Computed values

1. AlCoMg$_2$ in P6$_3$/mmc: SevenNet-l3i5 (machine-learned potential) E$_f$ -0.1 eV per atom
2. IrLaGe$_2$ in Cmcm: GGA-PBEsol cell volume per atom 20 Å3/atom
3. PdCoSi$_2$ in P4mm: GGA-PBEsol cell volume per atom 12 Å3/atom
4. Si$_2$H$_8$NO$_2$P in P2$_1$/c: r2SCAN+D3(BJ) (remark: doubtful: it relaxed to a cell whose proportions differ from the given one's by over 8%) directionally averaged hole effective mass (harmonic mean) 4.981 m_e
5. CoRb$_3$H$_6$ in Fm$\bar{3}$m, +2.4% isotropic strain within the (111) plane: WC calculated band gap 1.8 eV
6. HgAgAu$_5$Pd$_2$ in P$\bar{1}$, P$\bar{1}$-type order, 100% pairs of dissimilar atoms: LDA average DOS within approximately ±0.4 eV of the Fermi level 0.339 states/eV per atom
7. BiSnAg in P4/nmm: r²SCAN (remark: doubtful) ΔE vs. F$\bar{4}$3m order -7.943 meV/atom
8. AgIr$_3$V$_2$ in P4/mmm: r²SCAN E$_f$ -0.3 eV per atom
9. Ir$_5$MoSi$_4$ in P4/mmm: GGA-PBEsol cell volume per atom 13 Å3/atom
10. Ga$_4$NiMn in P4/mmm: BEEF-vdW E$_f$ -0.2 eV per atom
11. Lu2SSe2 in Immm, -1% uniaxial strain along [001]: r²SCAN directionally averaged hole effective mass (harmonic mean) 0.381 m_e, strain energy E$_s$ 0.700 meV/atom, uniaxial tensile stress (negative in compression) -0.705 GPa
12. FeLa$_2$MgO$_6$ in C2/m: GGA-PBEsol magnetic moment per atom 0.2 μ_B/atom
13. beta-tin(II) selenide: r²SCAN calculated band gap 0.3 eV; vs measured: SnSe (Pnma): band gap 0.88 eV (polycrystal, 95% dense, UV-Vis-NIR reflectance)
14. AgSr$_5$ in P4/mmm, under biaxial strain of +2% in the (100) plane, other dimensions fixed: r²SCAN (remark: doubtful) strain energy E$_s$ 4.863 meV/atom
15. chalcopyrite magnesium silicon diphosphide, [100] axis strained uniaxially by +1%: DD-PBE0 calculated band gap 1.9 eV; vs measured: unstrained MgSiP2 (chalcopyrite, I-42d): band gap 2.03 eV
16. Al$_2$BeSiN$_4$ in I$\bar{4}$2m: r²SCAN CBM effective mass 0.37 m_e
17. In$_3$Se in R$\bar{3}$m: RPA@r2SCAN E$_f$ -0.2 eV per atom
18. CoCaS$_2$O$_8$ in C2/m, [100] axis strained uniaxially by +1%: GW (G0W0 from HSE06) calculated band gap 7.7 eV
19. ZnSn$_2$Mg$_3$O$_6$ in P4mm: LDA CBM effective mass 0.36 m_e
20. Fe$_2$YGe$_2$ in I4/mmm, +0.75% isotropic strain within the (001) plane: MACE-MPA-0 (machine-learned potential) cell volume per atom 16 Å3/atom
21. Cu$_4$Zr$_4$Si$_3$Ge in Pm: HSE calculated band gap 0.0 eV
22. ZnTlSbBr$_6$ in P312: DD-r2SCANH calculated direct band gap 3.943 eV
23. Al$_2$Ba$_3$GeSi in Imm2: r²SCAN average DOS within approximately ±0.4 eV of the Fermi level 0.417 states/eV per atom
24. MoVHf$_3$C$_5$ in Cm: r2SCAN+SOC calculated band gap 0.0 eV